First-principles data

| formula | space group | system | experiment | method | remark | result |
|---|---|---|---|---|---|---|
| CaCrF5 | C2/c, no. 15 | Br(F) (site 2 of 3), 1 in 20 | - | DFT-LDA | - | calculated largest Eg near the Fermi energy 0.815 eV; calculated electronic gap between occupied and empty levels 0.815 eV |
| ScGa2Al3N6 | P3m1 | - | - | AM05 | - | calculated largest Eg near the Fermi energy 2.763 eV; calculated electronic gap between occupied and empty levels 2.763 eV |
| Al5GaN5P | Cm, no. 8 | - | - | DFT-LDA | - | calculated largest Eg near the Fermi energy 0.599 eV; calculated electronic gap between occupied and empty levels 0.599 eV |
| delafossite CuO2Sc | R-3m, no. 166 | Pt(Sc), 1 in 7 | undoped CuO2Sc (3-layer polytype, R-3m): optical gap = 3.88 eV (powder, UV-vis absorption spectra) | DFT (PBEsol) | - | calculated largest Eg near the Fermi energy 1.263 eV; calculated electronic gap between occupied and empty levels 0.000 eV |
| In6Ga2PtO8 | Fm-3m | Pb substituting for In, 1 in 12 | - | HSE06 hybrid DFT | - | calculated largest Eg near the Fermi energy 0.889 eV; calculated electronic gap between occupied and empty levels 0.000 eV |
| CdHgSe3Zn | P3m1, no. 156 | Ga(Zn) (site 1 of 2), 1 in 6 | - | HSE06 hybrid DFT | - | calculated largest Eg near the Fermi energy 0.333 eV; calculated electronic gap between occupied and empty levels 0.000 eV |
| YScAs2O8 | I-4m2 | - | - | r2SCAN50 | - | calculated largest Eg near the Fermi energy 9.731 eV; calculated electronic gap between occupied and empty levels 9.731 eV |
| InSiTe3 | P-31m, no. 162 | Be(Te), 1 in 18 | - | DD-r2SCANH | - | calculated largest Eg near the Fermi energy 0.611 eV; calculated electronic gap between occupied and empty levels 0.611 eV |
| tetragonal hafnia | - | Fe(Hf), 6.25% Fe | undoped HfO2 (monoclinic, P21/c): band gap = 5.8 eV | r2SCAN meta-GGA | doubtful | calculated largest Eg near the Fermi energy 1.596 eV |
| ZnSbI | Cmcm | - | - | HSE06+D3(BJ) | - | calculated largest Eg near the Fermi energy 1.202 eV; calculated electronic gap between occupied and empty levels 1.202 eV |
| BaSrSiO4 | P21/m | - | - | HSE06 hybrid DFT | - | calculated largest Eg near the Fermi energy 6.317 eV; calculated electronic gap between occupied and empty levels 6.317 eV |
| AsInS3 | - | Ti(As) in a sheet, 1 in 4 | - | DFT-LDA | - | calculated largest Eg near the Fermi energy 0.692 eV; calculated electronic gap between occupied and empty levels 0.000 eV |